| compound | symmetry | system | measured | theory | remark | volume [Å3/atom] |
|---|---|---|---|---|---|---|
| NiPdZn2As2 | #115 | [100] axis strained uniaxially by +0.75% | - | PET-OMat-S (machine-learned potential) | - | 16.7 |
| Zr3N | #182 | - | - | BEEF-vdW | - | 18.4 |
| FeTi | #166 | - | FeTi (Pm-3m): volume 13.18 Å³/atom (diffraction) | DFT (PBEsol) | - | 12.4 |
| Hg2Cd4SeTe5 | #156 | - | - | DFT (PBEsol) | - | 33.3 |
| In2GeBi2 | #12 | - | - | HSE06 hybrid DFT | - | 27.5 |
| RuCoAl | #63 | (001) biaxial strain, ε = +0.8% | - | r2SCAN meta-GGA | - | 13.1 |
| LaAlSi | #187 | - | - | HISS | - | 22.7 |
| Ni3PtN | #221 | - | - | PET-OMat-S (machine-learned potential) | - | 11.0 |
| Hg2Ge2N3As | #5 | - | - | r2SCAN meta-GGA | - | 16.5 |
| half-Heusler HfPtGe | #216 | P = 10 GPa | - | DFT (PBEsol) | - | 17.9 |
| Mg2SnSiN4 | I-42m | at 10 GPa | - | DFT (PBEsol) | - | 11.4 |
| Au5Tl | #65 | - | - | PET-OMat-S (machine-learned potential) | doubtful: it relaxed to a cell whose proportions differ from the given one's by over 8% | 19.4 |
| NaMgBN2 | I-4m2 | -0.75% uniaxial strain along [001] | - | DFT (PBEsol) | - | 14.8 |
| ScHfMo4 | #216 | P = 5 GPa | - | HSE06 hybrid DFT | - | 17.4 |
| CaH4O2Br2 | #12 | - | - | r2SCAN meta-GGA | - | 19.2 |
| 1T-SiTe2 | - | [11-20] axis strained uniaxially by +1% | - | r²SCAN+D3(BJ) | - | 27.8 |
| Nb6Pt3CuNi2 | #12 | P = 5 GPa | - | HSE06 hybrid DFT | - | 14.8 |
| Cu2CaGeTe4 | #121 | - | - | r2SCAN meta-GGA | - | 30.4 |
| trigonal BaSi2 | P-3m1 | -2.4% uniaxial strain along [11-20] | unstrained BaSi2 (P-3m1): volume 25.20 Å³/atom (diffraction) | r²SCAN+SOC | - | 25.3 |
| Sc3SnO | #221 | - | - | PET-OMAD-S (machine-learned potential) | - | 16.8 |
| Au2In2BiSb | #160 | - | - | r2SCAN meta-GGA | - | 25.8 |
| SrSc2O4 | Ama2 | +0.5% biaxial strain in the (010) plane | - | DFT (PBEsol) | - | 16.8 |
| Nb2TaMo | #12 | - | - | HSE06 hybrid DFT | - | 17.2 |
| AgCuZnSiTe3Se | #1 | - | - | DFT-LDA | - | 25.7 |
| magnesite (MgCO3) | - | P = 10 GPa | MgCO3 (R-3c) at ambient pressure: volume 9.32 Å³/atom (diffraction) | r²SCAN+D4 | - | 8.5 |
| Ag2AlBTeSe3 | P1 | - | - | DFT (PBEsol) | - | 22.3 |
| BaAuO2 | C2/m | - | - | r²SCAN+D4 | - | 17.9 |
| β-cristobalite SiO2 | #122 | (100) biaxial strain, ε = +1.5% | unstrained SiO2 (P3221): volume 12.56 Å³/atom (diffraction) | OFR2 | - | 15.1 |
| Cu3Ag | P-6m2 | - | - | EAM (force field) | - | 13.6 |
| Mg2Zn4Se5Te | #143 | - | - | HSE06 hybrid DFT | - | 25.2 |
| Sr2GeO4 | P21/m | at 4 GPa | - | rigid-ion Morse (force field) | - | 15.4 |
| Hg2Ge2Sb3As | C2 | - | - | DFT-LDA | - | 29.3 |